DFT results

Calculations on CI4 [I-42m] with TASK yield an electron band mass of 1.12 m_e.
With r2SCAN+D3(BJ), we obtain for Pt2SnSSe5 [P3m1] a V/N of 22.3 Å³/atom.
Calculations on GaFeMo2N [P4/mmm] with DFT-PBEsol yield a formation energy per atom of -0.28 eV/atom.
With OFR2, we obtain for Sc4PbBaO8 [F-43m] a V/N of 14.5 Å³/atom.
With PET-OMat-S (machine-learned potential), we obtain for PtPdSb4 [P4/mmm] a lowest zone-centre optic mode frequency (negative when imaginary) of 60.83 cm⁻¹.
Calculations on X2-yttrium oxyorthosilicate [C2/c] (under biaxial strain of +1% in the (001) plane) with r2SCANh yield a calculated direct gap Eg,dir of 6.197 eV. Experimentally, unstrained Y2SiO5 (C2/c) has an optical gap of 6.69 eV (8 K).
With DFT (LDA), we obtain for Y2CoNi4Si3 [P-4m2] (at 4 GPa) a D(E) averaged from about 0.2 eV below to about 0.2 eV above EF of 0.861 states/eV per atom, a spin polarization near the Fermi level of -20.26 % and a largest local magnetic moment (spin contribution) of 1.216 Bohr magnetons.
With PET-OMAD-S (machine-learned potential), we obtain for SnPbCu2La2 [P-6m2] (under biaxial strain of +1.6% in the (0001) plane) (remark: doubtful: it relaxed to a cell whose proportions differ from the given one's by over 8%) a strain energy of 4.943 meV atom⁻¹ and an average in-plane normal stress (+ tensile, − compressive) of 2.021 GPa.